Simulation summary

Mn2OS (space group P21/m), -0.8% biaxial strain parallel to (100) / SevenNet-l3i5 (machine-learned potential) (remark: doubtful: it relaxed to a cell whose proportions differ from the given one's by over 8%) / volume 15.7 Å³/atom
NiCoRuSi6 (space group Imm2), -1% biaxial strain parallel to (001) / DFT-PBE / volume 13.6 Å³/atom
hcp Pd (space group P63/mmc) / DFT (r2SCAN) / volume 15.1 Å³/atom; vs measured: Pd (Fm-3m): volume = 14.71 Å³/atom (diffraction)
cubic AlN (space group F-43m), +2.25% biaxial strain parallel to (111) / MEAM (force field) / volume 10.6 Å³/atom; vs measured: unstrained AlN (P63mc): volume = 10.43 Å³/atom (diffraction)
Ni2YSi2 (space group I4/mmm), at 6 gigapascals / MACE-MPA-0 (machine-learned potential) / volume 14.5 Å³/atom; vs measured: Ni2YSi2 (I4/mmm) at ambient pressure: volume = 14.97 Å³/atom (diffraction)
ordered Zn0.5Hg0.5Se0.5Te0.5 (space group Pmm2) / DFT-PBEsol / volume 28.2 Å³/atom
ordered Ta0.5Nb1.5CN (space group Pmm2), -2.25% biaxial strain parallel to (100) / MACE-MPA-0 (machine-learned potential) / volume 10.8 Å³/atom
SnZnO2 (space group P4mm) / PBE+D3(BJ) / volume 16.7 Å³/atom
Co4CrTi (space group F-43m) / DFT-PBE / volume 12.2 Å³/atom
cubic perovskite CdKF3, at 6 gigapascals / DFT (r2SCAN) / volume 15.6 Å³/atom; vs measured: CdKF3 (Pnma) at ambient pressure: volume = 16.13 Å³/atom (diffraction)
TlSbPBr (space group R3m) / DFT-PBEsol / volume 27.5 Å³/atom
Cu2NiCoTi4 (space group P4mm), +3.6% biaxial strain parallel to (110) / EAM (force field) / volume 15.2 Å³/atom